formula  space group  method  V/N [Å³ per atom]  experimental value
CsCuZnTiSe4  Ama2  HSEsol  27.7  -
Be3PdTe4  P-4m2  r2SCAN+rVV10  23.4  -
NbVO5  C2  r2SCAN+U  11.2  -
CaLa2Al2O7  I4/mmm  hybrid DFT (HSE06)  11.8  -
LiSr4CeCd4P7  R3m  DFT (r2SCAN)  24.4  -
GeCl3  R-3c  r2SCAN+rVV10  23.3  -
DyRhZn2  Fm-3m  DFT-PBEsol  16.4  -
K6NiC8  I4/mmm  r2SCAN+rVV10  26.0  -
Ni2GaSi2  P6_3/mmc  DFT (r2SCAN)  13.4  -
LiSi11B6  Cmce  DFT (r2SCAN)  15.2  -
Mg3TiVN5  P21  DFT (r2SCAN)  12.2  -
strontium metaborate  Pbcn  r2SCAN0  12.2  volume = 12.26 Å³/atom (293 K, diffraction)
PdPt4S5  P42/m  DFT (r2SCAN)  18.7  -
BaCa2Sn3Te3O18  P312  DFT (r2SCAN)  14.2  -
delafossite copper gallium oxide  R-3m  r2SCAN+U  10.9  volume = 11.32 Å³/atom (diffraction)
InSi2P  Pnnm  r2SCAN+rVV10  22.5  -
La8Cu7O19  C2/c  r2SCAN+U  13.1  -
NaDyF4  P1  DFT (r2SCAN)  11.9  -
GdReCo  Imma  DFT (r2SCAN)  17.5  -
Nb2MoTc2  P4mm  DFT (r2SCAN)  15.9  -
ZnSc8Hf6N15  C2/m  DFT (r2SCAN)  11.4  -
BaSnS3  Pnma  HSE06+D3  23.4  -
LiAlS2  P-4m2  DFT (r2SCAN)  19.5  -
ordered Na0.5Li0.5BC  P-6m2  DFT (r2SCAN)  8.5  -
AlTa2O6  P4_2/mnm  DFT (r2SCAN)  10.7  -
Zn2PdPt2O8  C2/m  DFT (r2SCAN)  11.5  -
NiGa  P6/mmm  DFT (r2SCAN)  13.9  NiGa (Pm-3m): volume = 12.02 Å³/atom (diffraction)
strontium peroxide  C2/c  rev-vdW-DF2  14.7  SrO2 (I4/mmm): volume = 13.76 Å³/atom (diffraction)
ordered RbIn0.5Al0.5Sn2  P2_1  DFT (r2SCAN)  32.1  -
ordered Zr0.5Ti0.5Cl  R3m  vdW-DF-cx  20.5  -
Ag2HgCd2  I4/mmm  r2SCAN+rVV10  19.1  -
Ba6Y2CoTa3O18  R-3  r2SCAN+rVV10  14.8  -